At the PET-OMAD-S (machine-learned potential) level, orthorhombic Ca3MgZn3 (Imm2, No. 44) shows a cell volume per atom of 25.0 Å^3/atom. According to r2SCAN, tetragonal ScZrTaO6 (P42nm, No. 102) (at 20 GPa) has a calculated lowest direct band-gap energy E_dir of 4.082 eV. According to PBEsol, tetragonal VNi5Cu2 (I4/mmm, No. 139) (+2.4% biaxial strain in the (001) plane, other dimensions held) has a calculated band gap of 0.00 eV. According to LDA, tetragonal CeScSi (I4/mmm, No. 139) has a total magnetic moment per atom of 0.23 μB per atom. At the PET-OMat-S (machine-learned potential) level, trigonal SrCaNI (P-3m1, No. 164) (P3m1 order with 50% unlike pairs) shows a cell volume per atom of 25.2 Å^3/atom. According to r2SCAN, orthorhombic Li3SbTe4 (Cmmm, No. 65) has a theoretical density of 5.266 g/cm^3, an average nearest-neighbour interatomic distance of 2.985 angstrom, a lattice parameter a of 6.770 angstrom, a b-axis length of 11.99 angstrom, a c lattice constant of 5.073 angstrom and a Li-site bond length averaged over the 6 nearest neighbours of 3.020 angstrom. At the MACE-MPA-0 (machine-learned potential) level, trigonal NaPb3Ta2O9 (P-3m1, No. 164) (remark: without LO-TO splitting) shows a highest-frequency Γ mode without LO–TO splitting of 798 cm-1. At the PET-OMat-S (machine-learned potential) level, beta-brass (CuZn) (Pm-3m) shows a formation energy of -0.09 eV/atom. When it is measured, the formation enthalpy is -23.9 kJ/mol. At the HSE06 level, orthorhombic BeCdZnSe3 (Imm2, No. 44) shows a distance from Be to its farthest first-shell neighbor of 2.303 angstrom. According to HSE06, trigonal KAg3CdC6N6 (P312, No. 149) (+0.5% biaxial strain in the (0001) plane) has a calculated band gap of 3.51 eV. According to PBEsol, orthorhombic Ga2BN3 (Imm2, No. 44) (at 7.5 GPa) has a min. optical phonon freq. at Γ (imag. as negative) of 177.9 cm-1. At the BLYP level, monoclinic RhCu11 (C2/m, No. 12) shows a cell volume per atom of 12.7 Å^3/atom. At the r2SCAN level, monoclinic ZrGeO4 (Cm, No. 8) shows a formation energy of -2.65 eV/atom. According to DD-r2SCANH, tetragonal Mg3Hg2Se5 (I-4m2, No. 119) (+0.75% biaxial strain in the (001) plane) has a calculated band gap of 1.61 eV. According to PET-OMat-S (machine-learned potential), tetragonal CdTe (P42/mnm, No. 136) has a cell volume per atom of 38.3 Å^3/atom. When CdTe (F-43m) is measured, the volume is 34.01 Å³/atom (diffraction). At the PBEsol level, BAl3SbAs3 (P3m1) shows a C33 of 173.9 GPa, a C44 of 29.76 GPa, a Hill-averaged Poisson ratio of 0.290, a Vickers hardness predicted by an empirical model of 5.235 GPa, a longitudinal acoustic velocity (polycrystalline average) of 5.330 km s⁻¹ and a polycrystalline shear wave velocity of 2.900 km s⁻¹.